Calculated properties

According to WC, tantalum titanium carbide (Ta2TiC3) (P4/nmm, No. 129) has a mean density of states in a window of roughly ±0.4 eV centred on E_F of 0.296 states/eV per atom.

According to DFT-PBEsol, Bi2OSe2 (Cmc21, No. 36) has a formation enthalpy of -0.64 eV per atom.

According to rVV10, C3BrN (P21/m) has a bulk modulus K of 16 GPa.

According to DFT-PBEsol, Cd4ZnSSe4 (R3m, No. 160) has a volume per atom of 26.2 Å³ per atom.

At the DFT-r2SCAN level, KBaSrO6I (R3, No. 146) shows a c33 of 102.5 GPa, a c44 of 18.44 GPa, a Poisson's ratio (Hill) of 0.288, a polycrystalline P-wave velocity of 4.191 km/s, a polycrystalline shear wave velocity of 2.286 km/s and a Debye temperature Θ_D from the average sound velocity of 288.5 K.

At the DFT-r2SCAN level, MgZnSSe (Pmm2, No. 25) (+2% equibiaxial strain in (001), other strain components zero) shows an average nearest-neighbour interatomic distance of 2.445 angstrom, a shortest bond length from Zn to its first coordination sphere of 2.409 angstrom and a largest Zn–ligand distance in the first coordination shell of 2.484 angstrom.

According to DFT-PBEsol, CaSc2Ru (P4/mmm) (remark: without LO-TO splitting) has an ω_max(Γ) of 282 cm-1.

At the HSEsol+SOC level, the Ta-Ag-Cu compound TaAg2Cu3 (P4mm, No. 99) (at p = 4 GPa) shows a mean density of states in a window of roughly ±0.2 eV centred on E_F of 0.420 states/eV per atom.

At the DFT-r2SCAN level, AlInN2 (P-4m2) shows a maximum zone-centre phonon frequency ω_max of the modelled cell of 661.9 cm-1 and an energy relative to the composition-weighted average of AlN and InN in their F-43m forms of 62.31 meV atom⁻¹.

According to MACE-MPA-0 (machine-learned potential), LaPdGeN (P4/nmm, No. 129) has a bulk modulus K of 98 GPa.

At the DFT-PBEsol level, copper oxide (CuO) (P42/mmc, No. 131) ((100) plane strained biaxially by +4.5%) (remark: without LO-TO splitting) shows an ω_max(Γ) of 465 cm-1. In experiments on unstrained CuO (monoclinic tenorite, C2/c), the highest zone-centre phonon is 633.5 cm⁻¹ (powder, in situ Raman).

According to DFT-HSE06, In3AlP3Sb (R3m, No. 160) has a lattice parameter a of 8.395 angstrom, a c of 10.37 angstrom, a ρ of 4.614 g/cm3, an average nearest-neighbour interatomic distance of 2.500 angstrom and an average nearest-neighbor distance around In (CN = 4) of 2.619 angstrom.

At the M08-HX level, magnesium lithium vanadium oxide (MgLiVO4) (Cmcm, No. 63) shows a calculated band gap E_g of 8.74 eV. In experiments on MgLiVO4 (Cmcm), the band gap is 3.43 eV (powder, UV-Vis diffuse reflectance).

At the DFT-PBEsol level, rhodium copper germanide (Rh2CuGe) (Fm-3m, No. 225) shows a volume per atom of 12.9 Å³ per atom.

According to SevenNet-l3i5 (machine-learned potential), PtTe2 (P-3m1) (remark: without LO-TO splitting) has an ω_max(Γ) of 136 cm-1.

At the DFT-r2SCAN level, the Hf-Ti-Mn-Ni compound HfTiMnNi (P4mm, No. 99) shows a lattice parameter a of 3.084 angstrom, a c of 6.051 angstrom, a ρ of 9.806 g/cm3 and an average nearest-neighbour interatomic distance of 2.620 angstrom.